trinickel aluminide (Ni₃Al) [Fm3̄m], at 3 GPa by EAM (force field) (remark: without LO-TO splitting) => highest phonon wavenumber at q = 0 (without LO–TO splitting) 361 cm^-1
AlNaSTe [Pmm2] by hybrid DFT (HSE06) => calculated lowest direct band-gap energy E_dir 1.325 eV
Ga₂Zn₂K [P4/nmm] by DFT-PBE => density ρ 4.632 g/cc, average nearest-neighbour interatomic distance 2.812 Å, a 4.446 Å, c-axis length 11.22 Å, K-site bond length averaged over the 16 nearest neighbours 3.498 Å
AlZnLuC₂ [P4̄m2] by optB88-vdW => calculated lowest direct band-gap energy E_dir 1.103 eV
fluorite-type magnesium fluoride by GW (G₀W₀@PBE) => calculated lowest direct band-gap energy E_dir 10.74 eV; vs lab value: MgF2 (P42/mnm): band gap = 12.2 eV
rutile tantalum dioxide [P4₂/mnm] by DFT (r2SCAN) => DOS within ~0.2 eV of EF 0.385 states/eV per atom
wurtzite manganese mononitride, -1% (0001) biaxial strain by DFT-PBEsol => a 2.884 Å, c-axis length 5.228 Å, density ρ 6.079 g/cc, average nearest-neighbour interatomic distance 1.835 Å, shortest Mn–neighbor distance in the first coordination shell 1.835 Å, maximum first-shell Mn–neighbour separation r_max 1.838 Å
ReMoS₄, atomically thin sheet, uniaxial strain of +1% in the sheet plane, transverse to the shortest primitive vector by DFT-PBE => electron work function 4.49 eV
B2 HfPt [Pm3̄m] by DFT-PBE => DOS within ~0.4 eV of EF 0.831 states/eV per atom
cubic lanthanum aluminate [Pm3̄m] by LAK (remark: without LO-TO splitting) => highest phonon wavenumber at q = 0 (without LO–TO splitting) 655 cm^-1
Al2AsSb [R3m] by DFT-PBEsol => bulk modulus B0 61 GPa
NbTiPb₂O₆ [P4/mmm] by DFT-PBE => ΔEf -2.18 eV per atom
Cs2MoNaF6 [Fm-3m] by DFT-PBE => bulk modulus B0 34 GPa
CGe2Si5 [R3m] by DFT-PBE => ΔEf 0.26 eV per atom
GaIn₅P₆ [P3m1] by GFN1-xTB (tight binding) (remark: without LO-TO splitting) => highest phonon wavenumber at q = 0 (without LO–TO splitting) 361 cm^-1
sphalerite-type cadmium telluride, +1% uniaxial strain parallel to [001] by PET-OMAD-S (machine-learned potential) (remark: without LO-TO splitting) => highest phonon wavenumber at q = 0 (without LO–TO splitting) 144 cm^-1; vs lab value: unstrained CdTe (F-43m): highest zone-centre phonon = 141 cm⁻¹ (Raman scattering)